Computed values

Al7BN8 (space group No. 8)
functional: DFT-r2SCAN
magnetization M: 0.00 μB/atom

ScAsTe (space group No. 62)
functional: r²SCAN+D4
magnetization M: 0.00 μB/atom

MgS (space group F-43m), (110) surface
functional: r²SCAN+rVV10
surface energy: 0.77 J/m²

Ca4SmO(BO3)3 (space group No. 8)
functional: DFT-r2SCAN
average volume per atom: 12.6 Å³ per atom
expt.: volume = 12.70 Å³/atom (diffraction)

CaAs2O6 (space group No. 193)
functional: DFT-r2SCAN
incompressibility: 133 GPa

Bi14WO24 (space group No. 1)
functional: G₀W₀@r²SCAN
G₀W₀ onset energy for fast impact ionization by hot electrons: 6.9 eV
calculated G0W0 band gap used for the impact ionization rates: 4.39 eV
hole energy at the onset of rapid impact ionization from G₀W₀: 6.8 eV
hot-electron lifetime 15 eV above the conduction band edge (G0W0): 0.87 fs

HfTa2C3 (space group No. 71), (103) surface
functional: DFT-r2SCAN
WF: 3.34 eV

LaSiH (space group Cmcm), temperature: 300, mass of: Si, mass: 72.6
functional: Boltzmann equation in r²SCAN, with Si's mass set to 72.6
remark: without scattering by electrons; metallic, and in good metals electrons carry most of the heat; the lattice part leaves out scattering by electrons, so may be too high
r2SCAN lattice thermal conductivity κ_lat in the b direction at 300 K from the Boltzmann transport equation with one element's mass altered: 9.86 W m⁻¹ K⁻¹
c-axis lattice thermal conductivity at 300 K from the Boltzmann transport equation in r2SCAN with the atomic mass of one element altered: 21.23 W m⁻¹ K⁻¹